Calculated properties

Within r2SCAN+rVV10, the (100) surface plane of Li₃PS₄ (I4̄2m) (11.1 Å film) is found to have an E_vac − E_CBM of 3.35 eV. Within DFT (PBE), the (101) surface plane of SrFe₂As₂ (I4/mmm) (7.5 Å film) (remark: doubtful) is found to have a mean distance to the closest neighbouring atom of 2.462 angstrom, a slab thickness between the outermost nuclei of 5.763 angstrom and a minimum distance between any two atoms of 2.255 angstrom. Within DFT (PBEsol), Pd₂SiGe (Pmc2₁) is found to have a crystal density of 8.557 g cm⁻³, a mean distance to the closest neighbouring atom of 2.457 angstrom, a length of lattice vector a of 3.480 angstrom, a b lattice parameter of 6.165 angstrom, a c-axis length of 5.672 angstrom and an average distance between Ge and its 8 nearest neighbours of 2.619 angstrom. Within LDA+U, Hg at the Ag position (Hg_Ag) in 3R-AgCrO₂ (1 in 7) (remark: not the ground state) is found to have a total spin moment m_s of the cell of 20 μB and a maximum local spin moment of 2.918 μB. The neutral Ga vacancy (V_Ga) in Ga₂Al₂SbPAs₂ (Fmm2) (32-atom cell) was studied in hybrid DFT (HSE06), where its calculated E_LUMO − E_HOMO equals 0.000 eV. Within DFT (PBEsol), a two-dimensional (2D) nanosheet of In₄Ga₂Se₃S₃ is found to have an ionization energy of 6.05 eV. As measured, bulk TiO2 (anatase, I41/amd) has a smallest direct gap of 3.5 eV. The (010) surface of TiO2 (Pnma) (3.7 Å film) was studied in hybrid DFT (HSE06), where its calculated minimum direct band gap equals 5.192 eV. Within DFT (PBEsol), Cd substituting for Li in Li2CuP (P63/mmc) (1 in 16) (remark: doubtful: it includes the strain energy of another functional's geometry) is found to have a substitution energy of 1.87 eV. Sr₂ScVO₆ (I4/m) was studied in DFT (PBEsol) (remark: without LO-TO splitting), where its highest Γ-point phonon frequency equals 801 cm-1. A two-dimensional (2D) nanosheet of Mo₄S₃Te₅ (Pm) (1 layer) was studied in SevenNet-l3i5 (machine-learned potential) (remark: doubtful: it includes the strain energy of another functional's geometry), where its E_form equals -0.38 eV/atom. LaSi₂NbO₈ (I4̄m2) was studied in DFT (PBEsol), where its length of lattice vector a equals 6.884 angstrom, its c-axis length equals 5.981 angstrom, its crystal density equals 4.875 g cm⁻³, its mean distance to the closest neighbouring atom equals 1.744 angstrom and its minimum distance between any two atoms equals 1.633 angstrom. MnRhP₄ (P2/m) was studied in DFT (PBEsol), where its average DOS within approximately ±0.2 eV of the Fermi level equals 0.307 states/eV per atom, its spin polarization ratio near the Fermi energy equals -29.64 % and its maximum local spin moment equals 0.160 μB. A neutral Sn vacancy in a sheet of SnPtSe4 (under -2% of biaxial strain in its plane, 36-atom cell, from the pure elements) was studied in r2SCAN+rVV10 (remark: doubtful: it includes the strain energy of another functional's geometry), where its formation energy equals 4.59 eV. Measurements on Cs3Sb2I9 (P-3m1) find a volume of 45.73 Å³/atom (diffraction). 2D layered Cs₃Sb₂I₉ was studied in DFT (PBE), where its mean atomic volume equals 49.4 Å³/atom. Within DFT (PBE), a substitutional Hf atom (Hf_W) in bcc W (1 in 32) is found to have an average DOS within approximately ±0.4 eV of the Fermi level of 0.439 states/eV per atom. Within DFT (PBEsol), the (100) surface plane of TiW (Cmmm) (9.4 Å film) is found to have a surface formation energy of 2.92 J/m^2. TaWS2Se2 (P3m1) was studied in rev-vdW-DF2, where its average DOS within approximately ±0.4 eV of the Fermi level equals 0.356 states/eV per atom. Within rev-vdW-DF2, the neutral Se vacancy (V_Se) (next to 3 Ge and 3 Sn) in SnGe₃Se₂Te₂ (R3m) (32-atom cell, from the pure elements) is found to have a formation energy of 2.38 eV. Within DFT (PBEsol), ZrTiSiGe (P2₁/m) is found to have a minimum distance between any two atoms of 2.490 angstrom. ScVSi₄ (F222) was studied in DFT (PBE), where its E_form equals -0.37 eV/atom. Within DFT (LDA), Cd at the Ga position (Cd_Ga) (site 4 of 4) in Ga₄AlAs₅ (R3m) (1 in 16) is found to have a calculated E_LUMO − E_HOMO of 0.000 eV. Within DFT (PBEsol), TiSnSi₈C₁₀ (R3m) (remark: doubtful) is found to have a stiffness matrix element C44 of 85.53 GPa, a ν_VRH of 0.239, a longitudinal sound speed in the polycrystalline material of 9.898 km/s, a transverse sound velocity v_t of the polycrystalline aggregate of 5.798 km/s and a Debye temperature derived from elastic moduli of 857.8 K. The (112̄0) surface plane of InGa₃P₄ (P3m1) (4.0 Å film) was studied in DFT (PBE), where its E_vac − E_CBM equals 3.77 eV. In₂GaAl₃P₃As₃ (Cm) was studied in DFT (PBEsol), where its CBM effective mass equals 0.10 mₑ. Sn₂Ge₂Hf₃SiO₁₆ (Pmm2) was studied in hybrid DFT (HSE06) (remark: doubtful: it includes the strain energy of another functional's geometry), where its enthalpy of mixing ΔH_mix from the Imm2 end members SnGeSi₂O₈ and SnGeHf₂O₈ equals 40.79 meV atom⁻¹. Within DFT (PBEsol), PtNiCu2 (Pmm2) (remark: without LO-TO splitting) is found to have a highest Γ-point phonon frequency of 250 cm-1. Within PET-OMat-S (machine-learned potential), Si at the Al position (Si_Al) in CsCl-type FeAl (1 in 16) is found to have a substitution energy of -0.62 eV. The (100) surface plane of Al₂AsSb (P4̄m2) (19.1 Å film) was studied in HSEsol, where its calculated bandgap equals 1.25 eV. Experiment gives Bi (phase not stated) a mean surface energy of 0.55 J/m² (523 K). The (112̄0) surface plane of rhombohedral Bi (9.2 Å film) was studied in DFT (r2SCAN) (remark: doubtful: it includes the strain energy of another functional's geometry), where its surface formation energy equals 0.35 J/m^2. Within HSEsol, TaNbV₂O₁₀ (Pm) (remark: doubtful: it includes the strain energy of another functional's geometry) is found to have an enthalpy of mixing ΔH_mix from the Pm end members Ta₃NbO₁₀ and NbV₃O₁₀ of 17.20 meV atom⁻¹. Within PBE+D3(BJ), Sb at the S position (Sb_S) (next to 3 Nb) in NbSnS₂Se₂ (P3m1) (1 in 8) is found to have an average DOS within approximately ±0.4 eV of the Fermi level of 0.352 states/eV per atom. The neutral La vacancy (V_La) in La₂Al₂I (P6₃/mmc) (30-atom cell, from the pure elements) was studied in DFT (r2SCAN), where its formation energy equals 2.78 eV.